Computed values

When PbTi2SnO6 [Fm-3m] (at 4 GPa) is calculated with r²SCAN, the mean atomic volume is 12 Å³ per atom.
We ran HSE06 on Zr2Ti2S7Se [Cm] (at 4 GPa) and found that its calculated energy band gap is 0.2 eV.
We ran rVV10 on AlNi5 [Cmmm] and found that its mean atomic volume is 11 Å³ per atom.
When Ti2Nb2CrN5 [R-3m] (R-3m order with 14% unlike pairs) is calculated with PBEsol, the calculated energy band gap is 0.0 eV.
When Sn6GeSi5 [P3m1] is calculated with WC, the calculated energy band gap is 0.0 eV.
We ran PET-OMat-S (machine-learned potential) on CsRbPdH4 [I-4m2] and found that its mean atomic volume is 24 Å³ per atom.
We ran HSE06 on BaSrRhH5 [Imm2] (+2.4% uniaxial strain along [100], other dimensions held) and found that its conduction-band effective mass is 0.64 m_e.
When SnBr2 (tin(II) bromide) [Pnma] (-3% uniaxial strain along [001]) is calculated with GW (G0W0@r²SCAN), the calculated energy band gap is 3.5 eV. When unstrained SnBr2 (Pnma) is measured, the band gap is 3.4 eV.
When Cu4Cd3GeBi4 [P-43m] is calculated with PBEsol+D3(BJ) (remark: doubtful: it includes the strain energy of another functional's geometry), the ΔH_f is 0.1 eV atom⁻¹.
We ran GFN1-xTB (tight binding) on zinc-blende SiGe [F-43m] (-1% uniaxial strain along [001]) (remark: doubtful: the gap is so narrow that the bands may be inverted) and found that its conduction-band effective mass is 0.31 m_e.
We ran MS1 on W2GaC [P63/mmc] and found that its ΔH_f is 0.2 eV atom⁻¹.
We ran r²SCAN on LaRu2FeO6 [R3] (-1.2% biaxial strain in the (0001) plane) and found that its mean atomic volume is 12 Å³ per atom.
We ran r²SCAN on stannite copper cadmium tin selenide [I-42m] and found that its lattice parameter along the a axis is 5.856 Å, its c-axis lattice parameter is 11.47 Å, its calculated density is 5.691 g/cm^3, its mean NN distance is 2.473 Å, its shortest Cu–neighbor distance in the first coordination shell is 2.422 Å and its d_max from Cu to its first coordination shell is 2.422 Å. In experiments on it, a = 5.829, c = 11.404 Å (stannite, ceramic, 300 K, powder XRD) and the density is 5.778 g/cm³ (stannite, 300 K, X-ray).
We ran r²SCAN on Hf3TiPt6 [Amm2] (-0.5% biaxial strain in the (001) plane) and found that its density of electronic states g(E) within roughly 0.2 eV on either side of the Fermi level is 0.477 states/eV per atom, its E_strained − E_unstrained is 0.992 meV per atom and its average in-plane stress (σ_xx + σ_yy)/2 (tensile > 0) is -1.808 GPa.
We ran optB88-vdW on V2RhCo [P4/mmm] and found that its density of electronic states g(E) within roughly 0.2 eV on either side of the Fermi level is 1.164 states/eV per atom and its mean Fermi velocity ⟨v_F⟩ is 3.159 10⁵ m/s.
When Cs3Bi (cesium bismuthide) [P6_3/mmc] is calculated with r²SCAN, the calculated density is 4.272 g/cm^3, the mean NN distance is 3.939 Å, the lattice parameter along the a axis is 6.757 Å, the c-axis lattice parameter is 11.95 Å and the d_avg (Cs site to first-shell neighbours) is 4.282 Å. Experimentally, Cs3Bi (cubic, Fd-3m) has a density of 5.01 g/cm³ (calculated density).